Calculated properties

Ga in Cmcm, at 12 GPa by hybrid DFT (HSE06) (remark: doubtful: it relaxed to a cell whose proportions differ from the given one's by over 8%) => DOS near EF (about ±0.2 eV) 0.283 states/eV per atom, average band velocity magnitude at EF 18.15 10⁵ m/s
Ti3Pd2 in I4/mmm by HSE12s => DOS near EF (about ±0.2 eV) 0.802 states/eV per atom
Fe2Co in P-3m1, -1.5% equibiaxial strain in (0001) by DFT (PBEsol) => DOS near EF (about ±0.2 eV) 0.495 states/eV per atom, degree of spin polarisation around EF -4.89 %, highest spin magnetic moment among all atomic sites 2.677 Bohr magnetons, energy difference ΔE with respect to the unstrained lattice 7.729 meV per atom, avg. in-plane stress (+ = tension) -7.553 GPa
B2 YZn in Pm-3m by DFT (LDA) => DOS near EF (about ±0.2 eV) 1.162 states/eV per atom, average band velocity magnitude at EF 2.779 10⁵ m/s, G_VRH 35.43 GPa, isotropic Young's modulus in the Voigt–Reuss–Hill (VRH) scheme 91.41 GPa, elastic stiffness coefficient c11 102.5 GPa, elastic stiffness coefficient c12 57.62 GPa; vs experiment: C11 99.7 GPa (single crystal, single-crystal measurement), C12 46.5 GPa (single crystal, single-crystal measurement)
CsAuF5 in C2/m by WC => DOS near EF (about ±0.2 eV) 0.059 states/eV per atom
FeB2 in R-3m by DFT (r2SCAN) => DOS near EF (about ±0.2 eV) 0.550 states/eV per atom
half-Heusler CuMgBi in F-43m, at 3 GPa by rSCAN => DOS near EF (about ±0.2 eV) 0.151 states/eV per atom, average band velocity magnitude at EF 7.942 10⁵ m/s
In2BNP2 in Cm, uniaxial strain ε = -0.75% along [001] by optPBE-vdW => DOS near EF (about ±0.2 eV) 0.043 states/eV per atom, energy difference ΔE with respect to the unstrained lattice 0.331 meV per atom, σ_uniaxial (tensile > 0) -0.798 GPa
Ti2MoAl in P4_2/mmc by HSEsol => DOS near EF (about ±0.2 eV) 1.052 states/eV per atom
Zr3SeTe5 in P3m1 by LDA (VWN) => DOS near EF (about ±0.2 eV) 0.301 states/eV per atom
HfAlSi in Fdd2 by hybrid DFT (HSE06) => DOS near EF (about ±0.2 eV) 0.496 states/eV per atom
Ge2Si5C in Cmm2 by DFT (PBEsol) => DOS near EF (about ±0.2 eV) 0.066 states/eV per atom
In2Al2N3As in Pm by DFT (PBEsol) => DOS near EF (about ±0.2 eV) 0.121 states/eV per atom
eta-AuSn4 in Ccce by HSE12+SOC => DOS near EF (about ±0.2 eV) 0.364 states/eV per atom
HfSe in P6_3/mmc by DFT (LDA) => DOS near EF (about ±0.2 eV) 0.271 states/eV per atom, average band velocity magnitude at EF 5.052 10⁵ m/s, relative total energy (P-6m2 phase taken as zero) 88.91 meV per atom
Cu2AsTe in P-6m2 by DFT (PBEsol) => DOS near EF (about ±0.2 eV) 0.475 states/eV per atom, average band velocity magnitude at EF 7.506 10⁵ m/s, Drude plasma energy ħω_p averaged over directions 7.523 eV, Drude ħω_p (ab-plane component) 7.090 eV, Drude plasma energy ħω_p along the c axis 8.321 eV, direction-averaged ρλ 8.223 10⁻¹⁶ Ω m²
Ca4Zn in I4/mmm by AM05 => DOS near EF (about ±0.2 eV) 0.939 states/eV per atom
InB4P4Sb in Imm2 by hybrid DFT (HSE06) => DOS near EF (about ±0.2 eV) 0.030 states/eV per atom
VCo3Al2 in P4/mmm, uniaxial strain ε = -1.2% along [001] by DFT (r2SCAN) => DOS near EF (about ±0.2 eV) 0.536 states/eV per atom, degree of spin polarisation around EF 78.16 %, highest spin magnetic moment among all atomic sites 1.011 Bohr magnetons, energy difference ΔE with respect to the unstrained lattice 0.565 meV per atom, σ_uniaxial (tensile > 0) -1.809 GPa
HfZrSe2Te2 in P-3m1, +1% (0001) biaxial strain, out-of-plane dimension fixed by r2SCAN+D3(BJ) => DOS near EF (about ±0.2 eV) 0.192 states/eV per atom, energy difference ΔE with respect to the unstrained lattice 2.103 meV per atom, avg. in-plane stress (+ = tension) 1.079 GPa
HfIn in P2_1/m, lattice fixed to that of NbIn by rMS-RPBEl => DOS near EF (about ±0.2 eV) 0.791 states/eV per atom, average band velocity magnitude at EF 3.514 10⁵ m/s
Nb2C in P4_2/mnm by hybrid DFT (HSE06) => DOS near EF (about ±0.2 eV) 0.399 states/eV per atom
MoSi in P213, on the lattice of VSi by hybrid DFT (HSE06) => DOS near EF (about ±0.2 eV) 0.442 states/eV per atom
TaMo4 in I4/m, +3.6% biaxial strain in the (001) plane by r2SCAN+SOC => DOS near EF (about ±0.2 eV) 0.492 states/eV per atom, energy difference ΔE with respect to the unstrained lattice 61.91 meV per atom, avg. in-plane stress (+ = tension) 16.13 GPa
BaCu2 in P6/mmm, lattice fixed to that of BaAu2 by mBEEF => DOS near EF (about ±0.2 eV) 0.379 states/eV per atom, average band velocity magnitude at EF 5.529 10⁵ m/s
NbPtAl2 in P4/mmm by r2SCAN-L => DOS near EF (about ±0.2 eV) 0.468 states/eV per atom, average band velocity magnitude at EF 4.482 10⁵ m/s
WMoSiGe3 in Cm, uniaxial strain ε = -0.5% along [100] by HSEsol => DOS near EF (about ±0.2 eV) 0.068 states/eV per atom, energy difference ΔE with respect to the unstrained lattice 0.510 meV per atom, σ_uniaxial (tensile > 0) -2.289 GPa
ordered Ti0.25Hf0.75B in Pmm2 by r2SCAN+SOC => DOS near EF (about ±0.2 eV) 0.489 states/eV per atom
ordered Zn0.25Mg0.75 in P-6m2 by DFT (LDA) => DOS near EF (about ±0.2 eV) 0.363 states/eV per atom, average band velocity magnitude at EF 8.989 10⁵ m/s
ordered Si0.5Ge0.25Sn0.25 in P3m1 by WC => DOS near EF (about ±0.2 eV) 0.138 states/eV per atom
MoTeS4 in P2/m, +2% equibiaxial strain in (100) by optB88-vdW => DOS near EF (about ±0.2 eV) 0.326 states/eV per atom, degree of spin polarisation around EF 53.49 %, highest spin magnetic moment among all atomic sites 1.702 Bohr magnetons
CdI2-type HfTe2, pressurized to 1 GPa by rVV10 => DOS near EF (about ±0.2 eV) 0.280 states/eV per atom, average band velocity magnitude at EF 4.164 10⁵ m/s